Computed values

Li2SrSnS4 (I-42m) | r²SCAN | cell volume per atom 22.4 A^3/atom; vs lab value: volume = 21.94 Å³/atom (296 K, diffraction)
Bi2WO6 (Aea2) | r²SCAN | mass density 9.23 g/cm³ | formation energy ΔEcp relative to the most competing phases -44 meV per atom | atomization energy per atom 5.13 eV per atom; vs lab value: Bi2WO6 (Pca21): density = 9.5 g/cm³
PtGe2 (Pnnm) | r2SCAN, from the optical spectrum | Drude plasma frequency 4.35 eV
Cs4PtAu3 (P-6m2) | r2SCAN+rVV10, from the optical spectrum | Drude plasma frequency 3.31 eV